Formula  Symmetry  System  Theory  Remark  Calculated band gap [eV]  measured
ScAlO3  C2/m  -  DFT (PBE)  -  4.03  -
GeBiSbTe4  R3m  biaxial ε_∥ = +1.6%, (0001) plane  DFT (LDA)  -  0.00  unstrained GeBiSbTe4 (trigonal, R-3m): band gap 0.2 eV
Cs2CdPbBr6  Fm-3m  biaxial ε_∥ = -1%, (001) plane  hybrid DFT (HSE06)  -  2.59  -
ordered PbHf0.5Zr0.5O3  P4/mmm  in the unit cell of Ba2HfZrO6  DFT (PBEsol)  -  2.22  -
ordered Ge0.25Sn0.5Si0.25O2  Cmm2  -  DFT (PBEsol)  -  1.43  -
TiWO5  Amm2  under uniaxial strain of +4.5% in the [001] direction  revPBE  -  0.00  -
WNb2VO8  Pmmm  -  DFT (r2SCAN)  -  0.00  -
LaTaN2F2  Cmc21  +1.12% shear, axes [001] and [010]  LAK  -  2.91  -
Pd3P2S8  P-3m1  -  rev-vdW-DF2  -  1.28  band gap 2.12 eV
Li3SbTe4  Pm-3m  -  LAK  -  0.00  -
ordered W0.75Mo0.25S2  Imm2  +4.5% shear, axes [001] and [010]  vdW-DF-cx  doubtful: the k-points may have missed a band edge, or a crossing of bands  0.83  W0.75Mo0.25S2 (alloy, P63/mmc): band gap 2.27 eV (1 layer, 300 K, scanning tunnelling spectroscopy)
Ba2AlTaSe6  P4/mmm  P = 3 GPa  DFT (PBE)  -  0.00  -